Calculated properties

crystal & symmetry & system & experimental value & theory & result \\
\hline
Hg2Zn3Se4Te & R3m & -0.5% biaxial strain in the (0001) plane & - & r2SCAN meta-GGA & lattice parameter a 4.188 angstrom; unit-cell parameter c 52.11 angstrom; ρ_calc 6.551 g/cm3; mean NN distance 2.535 angstrom; shortest Hg–neighbor distance in the first coordination shell 2.636 angstrom; first-shell Hg bond distance (max.) 2.652 angstrom \\
BBr3 & P63/m & at 3 GPa & BBr3 (BCl3 type, P63/m) at ambient pressure: a = 6.406, c = 6.864 Å (90 K); BBr3 (hexagonal, P63/m) at ambient pressure: density = 3.41 g/cm³ (calculated from unit cell) & HSE06+D3 & lattice parameter a 6.119 angstrom; unit-cell parameter c 6.346 angstrom; ρ_calc 4.043 g/cm3; mean NN distance 1.883 angstrom; shortest B–neighbor distance in the first coordination shell 1.883 angstrom; first-shell B bond distance (max.) 1.883 angstrom \\
Al3AsInP3 & Amm2, no. 38 & - & - & r2SCAN meta-GGA & lattice parameter a 3.972 angstrom; cell parameter along the b axis 7.975 angstrom; unit-cell parameter c 11.25 angstrom; ρ_calc 3.389 g/cm3; mean NN distance 2.413 angstrom; shortest As–neighbor distance in the first coordination shell 2.412 angstrom \\
AlB2N3 & P63mc & - & - & r2SCAN meta-GGA & lattice parameter a 2.749 angstrom; unit-cell parameter c 13.59 angstrom; ρ_calc 3.385 g/cm3; mean NN distance 1.598 angstrom; shortest Al–neighbor distance in the first coordination shell 1.762 angstrom; first-shell Al bond distance (max.) 1.883 angstrom \\
PdSn3Sr & Fmm2, no. 42 & - & - & r2SCAN meta-GGA & lattice parameter a 6.821 angstrom; cell parameter along the b axis 6.837 angstrom; unit-cell parameter c 11.29 angstrom; ρ_calc 6.938 g/cm3; mean NN distance 2.827 angstrom; mean separation ⟨d⟩ between palladium and its 5 closest neighbors 2.668 angstrom \\
CdMg3Te4 & P-43m, no. 215 & - & - & r2SCAN meta-GGA & lattice parameter a 6.484 angstrom; ρ_calc 4.238 g/cm3; mean NN distance 2.802 angstrom; shortest Mg–neighbor distance in the first coordination shell 2.796 angstrom; first-shell Mg bond distance (max.) 2.796 angstrom \\
HfPt2 & Fmmm & - & - & r2SCAN meta-GGA & lattice parameter a 4.863 angstrom; cell parameter along the b axis 4.866 angstrom; unit-cell parameter c 8.707 angstrom; ρ_calc 18.33 g/cm3; mean NN distance 2.787 angstrom; mean separation ⟨d⟩ between hafnium and its 10 closest neighbors 2.834 angstrom \\
InPdSn & F-43m, no. 216 & - & - & r2SCAN meta-GGA & lattice parameter a 6.427 angstrom; ρ_calc 8.504 g/cm3; mean NN distance 2.783 angstrom; mean separation ⟨d⟩ between indium and its 4 closest neighbors 2.783 angstrom \\
O3RuY & Pnma, no. 62 & ε_biax = +1.6% in the (010) plane & O3RuY (Pnma): a = 5.825, b = 7.554, c = 5.209 Å (300 K, synchrotron X-ray powder refinement, on the paper's own axes) & DFT (PBEsol) & lattice parameter a 5.911 angstrom; cell parameter along the b axis 7.382 angstrom; unit-cell parameter c 5.200 angstrom; ρ_calc 6.965 g/cm3; mean NN distance 2.079 angstrom; shortest Ru–neighbor distance in the first coordination shell 2.003 angstrom \\
In4P3Sb & Amm2, no. 38 & ε_biax = -0.75% in the (100) plane & - & r2SCAN meta-GGA & lattice parameter a 4.311 angstrom; cell parameter along the b axis 8.530 angstrom; unit-cell parameter c 12.06 angstrom; ρ_calc 5.047 g/cm3; mean NN distance 2.584 angstrom; shortest In–neighbor distance in the first coordination shell 2.538 angstrom \\
Bi3Br2ISr6 & C2/m, no. 12 & ε_biax = +1.5% in the (001) plane & - & HSE06 hybrid DFT & lattice parameter a 8.590 angstrom; cell parameter along the b axis 14.87 angstrom; unit-cell parameter c 8.055 angstrom; ρ_calc 4.972 g/cm3; mean NN distance 3.353 angstrom; shortest Sr–neighbor distance in the first coordination shell 3.279 angstrom \\
Co2SnZr2 & Cmmm, no. 65 & - & - & DFT (PBEsol) & lattice parameter a 3.856 angstrom; cell parameter along the b axis 13.38 angstrom; unit-cell parameter c 3.298 angstrom; ρ_calc 8.179 g/cm3; mean NN distance 2.552 angstrom \\
Ag3As2O8Sc & C2/m, no. 12 & under uniaxial strain of +2% in the [010] direction & - & r2SCAN meta-GGA & lattice parameter a 9.029 angstrom; cell parameter along the b axis 5.850 angstrom; unit-cell parameter c 7.168 angstrom; ρ_calc 5.689 g/cm3; mean NN distance 1.835 angstrom; shortest Sc–neighbor distance in the first coordination shell 2.094 angstrom \\
AsPRu4Si2Sr2 & Amm2, no. 38 & under uniaxial strain of -1% in the [010] direction & - & r2SCAN meta-GGA & lattice parameter a 5.919 angstrom; cell parameter along the b axis 5.852 angstrom; unit-cell parameter c 10.57 angstrom; ρ_calc 6.727 g/cm3; mean NN distance 2.517 angstrom; shortest P–neighbor distance in the first coordination shell 2.304 angstrom \\
Cd3Mg3Se2Te4 & P3m1, no. 156 & ε_biax = -1% in the (0001) plane & - & r2SCAN meta-GGA & lattice parameter a 4.447 angstrom; unit-cell parameter c 22.15 angstrom; ρ_calc 4.721 g/cm3; mean NN distance 2.707 angstrom; shortest Te–neighbor distance in the first coordination shell 2.762 angstrom; first-shell Te bond distance (max.) 2.830 angstrom \\
Ga3InP2Sb2 & P3m1, no. 156 & ε_biax = +3% in the (0001) plane & - & r2SCAN meta-GGA & lattice parameter a 4.293 angstrom; unit-cell parameter c 13.60 angstrom; ρ_calc 4.815 g/cm3; mean NN distance 2.548 angstrom; shortest In–neighbor distance in the first coordination shell 2.578 angstrom; first-shell In bond distance (max.) 2.610 angstrom \\
Au2BiGe2Sb & Pm, no. 6 & under uniaxial strain of -0.5% in the [001] direction & - & r2SCAN meta-GGA & lattice parameter a 5.027 angstrom; ρ_calc 10.60 g/cm3; mean NN distance 2.694 angstrom; shortest Ge–neighbor distance in the first coordination shell 2.601 angstrom; first-shell Ge bond distance (max.) 2.659 angstrom \\
Rh5W3 & Amm2, no. 38 & under 4.5 GPa pressure & - & r2SCAN meta-GGA & lattice parameter a 4.371 angstrom; cell parameter along the b axis 5.440 angstrom; unit-cell parameter c 9.519 angstrom; ρ_calc 15.64 g/cm3; mean NN distance 2.684 angstrom; shortest W–neighbor distance in the first coordination shell 2.679 angstrom \\
AlAs3Ga3P & Pmm2, no. 25 & under uniaxial strain of +1.5% in the [010] direction & - & r2SCAN meta-GGA & lattice parameter a 3.975 angstrom; cell parameter along the b axis 4.035 angstrom; unit-cell parameter c 11.14 angstrom; ρ_calc 4.572 g/cm3; mean NN distance 2.428 angstrom; shortest As–neighbor distance in the first coordination shell 2.446 angstrom \\
HfN2Ti3Zr4 & Fmmm, no. 69 & - & - & r2SCAN meta-GGA & lattice parameter a 8.343 angstrom; cell parameter along the b axis 8.742 angstrom; unit-cell parameter c 9.294 angstrom; ρ_calc 7.007 g/cm3; mean NN distance 2.341 angstrom \\
B2FeMn3 & Fmm2, no. 42 & ε_biax = +2% in the (001) plane & - & r2SCAN meta-GGA & lattice parameter a 4.108 angstrom; cell parameter along the b axis 7.141 angstrom; unit-cell parameter c 7.055 angstrom; ρ_calc 7.775 g/cm3; mean NN distance 2.117 angstrom; shortest Mn–neighbor distance in the first coordination shell 2.143 angstrom \\
Mg5O6Zn & P-6m2, no. 187 & ε_biax = -1% in the (11-20) plane & - & r2SCAN meta-GGA & lattice parameter a 3.462 angstrom; unit-cell parameter c 12.49 angstrom; ρ_calc 3.586 g/cm3; mean NN distance 2.009 angstrom; shortest Mg–neighbor distance in the first coordination shell 2.008 angstrom; first-shell Mg bond distance (max.) 2.090 angstrom \\
CdHfN2 & R-3m, no. 166 & - & - & r2SCAN meta-GGA & lattice parameter a 3.286 angstrom; unit-cell parameter c 16.27 angstrom; ρ_calc 10.45 g/cm3; mean NN distance 2.276 angstrom; shortest Cd–neighbor distance in the first coordination shell 2.461 angstrom; first-shell Cd bond distance (max.) 2.461 angstrom \\
Pb3Se2Sn2Te3 & Imm2, no. 44 & - & - & r2SCAN meta-GGA & lattice parameter a 4.463 angstrom; cell parameter along the b axis 6.358 angstrom; unit-cell parameter c 22.40 angstrom; ρ_calc 7.314 g/cm3; mean NN distance 3.105 angstrom \\
BaO3 & Aea2, no. 41 & under 5 GPa pressure & - & r2SCAN meta-GGA & lattice parameter a 5.596 angstrom; cell parameter along the b axis 7.231 angstrom; unit-cell parameter c 6.109 angstrom; ρ_calc 4.979 g/cm3; mean NN distance 1.742 angstrom; shortest Ba–neighbor distance in the first coordination shell 2.652 angstrom \\
MoW3 & Pm-3n, no. 223 & - & - & r2SCAN meta-GGA & lattice parameter a 5.047 angstrom; ρ_calc 16.73 g/cm3; mean NN distance 2.598 angstrom \\
Br6Ga2Pb & R3, no. 146 & - & - & HSE06+D3 & lattice parameter a 6.995 angstrom; unit-cell parameter c 22.75 angstrom; ρ_calc 4.269 g/cm3; mean NN distance 2.472 angstrom \\
Ge2Mg3O8Zn & R-3m, no. 166 & - & - & r2SCAN meta-GGA & lattice parameter a 5.865 angstrom; unit-cell parameter c 14.24 angstrom; ρ_calc 4.834 g/cm3; mean NN distance 1.864 angstrom \\
HfSn2O6 & R-3 & at 2 GPa & - & r2SCAN+D3(BJ) & lattice parameter a 5.547 angstrom; unit-cell parameter c 13.11 angstrom; ρ_calc 7.299 g/cm3; mean NN distance 2.083 angstrom; mean distance between the oxygen site and the 3 closest atoms 2.089 angstrom \\
BiKO2 & C2/c, no. 15 & - & a = 7.831, b = 7.909, c = 5.969 Å (single crystal, single-crystal diffraction, on the paper's own axes) & r2SCAN meta-GGA & lattice parameter a 7.854 angstrom; cell parameter along the b axis 7.959 angstrom; unit-cell parameter c 5.967 angstrom; ρ_calc 6.086 g/cm3; mean NN distance 2.241 angstrom; conventional unit cell angle β 125.0 deg \\
Al2N4ScY & R3m, no. 160 & ε_biax = -1.6% in the (10-10) plane & - & r2SCAN meta-GGA & lattice parameter a 3.123 angstrom; unit-cell parameter c 29.95 angstrom; ρ_calc 4.870 g/cm3; mean NN distance 2.138 angstrom; shortest Al–neighbor distance in the first coordination shell 2.073 angstrom; first-shell Al bond distance (max.) 2.176 angstrom \\
InN2Sc & P3m1, no. 156 & under 4 GPa pressure & - & r2SCAN meta-GGA & lattice parameter a 3.534 angstrom; unit-cell parameter c 5.400 angstrom; ρ_calc 5.340 g/cm3; mean NN distance 2.106 angstrom; shortest In–neighbor distance in the first coordination shell 2.138 angstrom; first-shell In bond distance (max.) 2.169 angstrom \\